| compound | symmetry | experiment | functional | remark | calculated band gap [eV] |
|---|---|---|---|---|---|
| hexagonal InGaO3 | - | InGaO3 (β-Ga2O3 type, C2/m): band gap = 3.3 eV (approximate) | DD-r2SCANH with spin-orbit coupling | - | 4.34 |
| Y3AlO6 | Cmc2_1 | - | an optimally tuned hybrid with spin-orbit coupling | - | 7.00 |
| SrLaMnNbO6 | Pc | - | HSE06 | - | 3.54 |
| PaVO5 | Pbcm | - | HSE06 | - | 3.17 |
| La4Au | I4/m | - | r²SCAN | - | 0.00 |
| AgMg2AlS4 | I-42m | - | G0W0 with spin-orbit coupling | - | 4.07 |
| Sc3AsTe | P2_1/m | - | r2SCAN+rVV10 | - | 0.00 |
| PbFCl-type strontium bromide fluoride | - | - | HSE06+D3 | - | 6.37 |
| Bi12In20TeSe47 | P1 | - | HSEsol | - | 1.81 |
| Ag2Bi4Te7 | R-3m | - | r2SCAN+rVV10 | - | 0.06 |
| CsErZnTe3 | Cmcm | band gap = 2.12 eV (approximate value) | HSE06 | 4f levels left out | 2.09 |
| AgC2N3 | P3121 | - | DD-r2SCANH with spin-orbit coupling | - | 5.41 |
| Tl3GeF7 | P4/mbm | - | HSE06 | - | 4.67 |
| TaSn2 | Fddd | - | PBEsol | - | 0.00 |
| Ho3GaO6 | Cmc2_1 | - | HSE06 | 4f levels left out | 5.33 |
| dicalcium lead tetraoxide (Ca2PbO4) | Pbam | band gap = 2.94 eV (orthorhombic, powder) | DD-r2SCANH with spin-orbit coupling | - | 3.57 |